First-principles data

Calculations on forsterite (Mg₂SiO₄) (r2SCAN-optimized structure) with HSE06 with spin-orbit coupling yield a calculated min. direct gap of 6.69 eV. Measurements on Mg2SiO4 (Pnma) find a band gap of 8.7 eV (forsterite, 300 K, normal-incidence specular reflectance). With PET-OMATPES (a learned potential that was trained on r2SCAN), at its own relaxed structure and not DFT's, we obtain for Ni2TaAl (space group Fm-3m) an E_f of -0.5 eV/atom. Calculations on MnB₄ (space group P2₁/c, no. 14) with optB86b-vdW yield an elastic stiffness constant C33 of 532 GPa, an elastic stiffness constant C44 of 234 GPa and an elastic stiffness constant C66 of 229 GPa. Calculations on Ni₂NbSn (space group Fm-3m, no. 225) with DFT-r2SCAN yield a cell volume per atom of 15 Å^3/atom. In the lab, Ni2NbSn (Fm-3m) shows a volume of 14.74 Å³/atom (diffraction). Calculations on B2 RuGa (space group Pm-3m) with SCAN yield a total magnetic moment per atom of 0.0 μB per atom. With HSE06+D3, we obtain for Sr₃Cr₂O₈ (space group R-3m, no. 166) a calculated min. direct gap of 2.35 eV. With vdW-DF-cx, we obtain for PtAs₂ (space group Pa-3, no. 205) an elastic stiffness constant C33 of 318 GPa, an elastic stiffness constant C44 of 72.6 GPa and an elastic stiffness constant C66 of 72.6 GPa. With revPBE, we obtain for KAg₂PS₄ (space group I-42m, no. 121) a cell parameter a of 6.680 Å and a cell parameter along the c axis of 8.834 Å. When KAg2PS4 (I-42m) is measured, a = 6.647, c = 8.169 Å (diffraction).